HSE gives La2Tm4O9 [R-3, no. 148] (remark: 4f levels left out) a calculated band gap Eg of 4.9 eV.
GGA-PBE gives Y3Ni3AsP2 [P-62m, no. 189] a volume of 17 Å^3/atom.
r2SCAN+rVV10 predicts that BiReO4 [Cmcm, no. 63] has an elastic shear modulus of 70 GPa and an elastic modulus of 181 GPa.
r²SCAN gives alpha-CaSiN2 a volume of 12 Å^3/atom. Experiment gives it a volume of 12.11 Å³/atom (150 K, diffraction).
r2SCAN+rVV10 predicts that Cs4BiSbCl12 [R-3m, no. 166] has a ρ_calc of 3.76 g/cm³, a signed distance to the hull of all other phases (positive above) of 36 meV per atom, an energy of cohesion of 3.04 eV per atom and a density of states at the Fermi level of 0.32 per eV per atom.
r²SCAN gives NbVNi2B2 [Pmn21, no. 31] an E_form of -0.6 eV per atom.
r2SCAN+U predicts that Zn7Mn2O9 [Cm, no. 8] has a ρ_calc of 5.40 g/cm³ and a signed distance to the hull of all other phases (positive above) of 14 meV per atom.
r2SCAN+rVV10 gives Cd(OH)Cl [P63mc, no. 186] an E_form of -1.3 eV per atom. In experiments on Cd(OH)Cl (P63mc), the formation enthalpy is -498 kJ/mol (powder, 298 K, observed value from the National Bureau of Standards thermochemical tables).
r²SCAN predicts that Fe3ScO6 [Pna21, no. 33] has a volume of 11 Å^3/atom.
r²SCAN gives PaO2 [Fm-3m] a ρ_calc of 10.87 g/cm³, a signed distance to the hull of all other phases (positive above) of -112 meV per atom, an energy of cohesion of 7.85 eV per atom and a density of states at the Fermi level of 0.65 per eV per atom. When it is measured, the density is 10.45 g/cm³ (298 K).
r2SCAN+rVV10 predicts that Cs2BeSiO4 [Imm2, no. 44] has an E_form of -2.6 eV per atom.
r²SCAN gives CoMnS2 [P3m1] a net magnetization of 0.0 μB per atom.
r2SCAN+rVV10 gives TlTaS3 [Pnma, no. 62] an E_form of -0.9 eV per atom.
r²SCAN predicts that LiNi(SO4)F [P-1] has a ρ_calc of 3.50 g/cm³, a signed distance to the hull of all other phases (positive above) of 3 meV per atom and an energy of cohesion of 4.53 eV per atom.
r²SCAN predicts that PrNi4Cd [F-43m, no. 216] has an E_form of -0.2 eV per atom.
r²SCAN gives RbK2Fe2S4 [Cmcm] an E_form of -1.1 eV per atom.